Q: What does HSE06 hybrid DFT give for K7NbAs4 [Pmn21]?
A: The calculated widest band gap in the vicinity of the Fermi level is 1.852 eV and the calculated gap between the highest occupied and lowest unoccupied levels is 1.852 eV.
Measurements on it find a band gap of 1.8 eV.